formula, space group, system, method, remark, ω_max(Γ) [cm-1], experimental value
alpha-N, Pa-3, at 1.5 GPa, r²SCAN+D3(BJ), without LO-TO splitting, 2423, N2 (Pa-3) at ambient pressure: highest zone-centre phonon 2328 cm⁻¹ (Raman)
NbNi2, P6/mmm, at 12 GPa, PET-OMAD-S (machine-learned potential), without LO-TO splitting, 305, -
Co2TiSi2, I4/mmm, -, DFT-HSE06, without LO-TO splitting, 566, -
TiGe3C4, P3m1, -, DFT-r2SCAN, without LO-TO splitting, 770, -
GaHfIn2, "I-4m2, #119", on the lattice of HfIn2Al, DFT-PBEsol, without LO-TO splitting, 174, -
CrIrTa2, "P4/mmm, #123", -, DFT-PBEsol, without LO-TO splitting, 272, -
AsBi4Ga3In2, "R3m, #160", on the lattice of In2Al3AsBi4, DFT-PBEsol, without LO-TO splitting, 199, -
copper indium ditelluride, "I-42d, #122", -3% uniaxial strain along [100], WC, without LO-TO splitting, 182, -
Nb3Au, Pm-3n, +0.5% biaxial strain in the (110) plane, DFT-r2SCAN, without LO-TO splitting, 213, -
Ga2Li2SSe3, "C2, #5", -, DFT-r2SCAN, without LO-TO splitting, 364, -
zinc-blende GaP, F-43m, -, DFT-PBEsol, without LO-TO splitting, 357, "highest zone-centre phonon 367 cm⁻¹ (zinc blende, Raman spectroscopy)"
ScSnZr, "I4mm, #107", -, DFT-PBEsol, without LO-TO splitting, 211, -
CdO8Sn2Zn3, "R-3m, #166", -, DFT-PBEsol, without LO-TO splitting, 662, -
LaCu2Si3, P6/mmm, -, DFT-HSE06, without LO-TO splitting, 337, -
IrMgNbRu, "F-43m, #216", -, DFT (LDA), without LO-TO splitting, 335, -
Li4RaSb2, "R-3m, #166", -0.5% biaxial strain in the (0001) plane, HSEsol, without LO-TO splitting, 376, -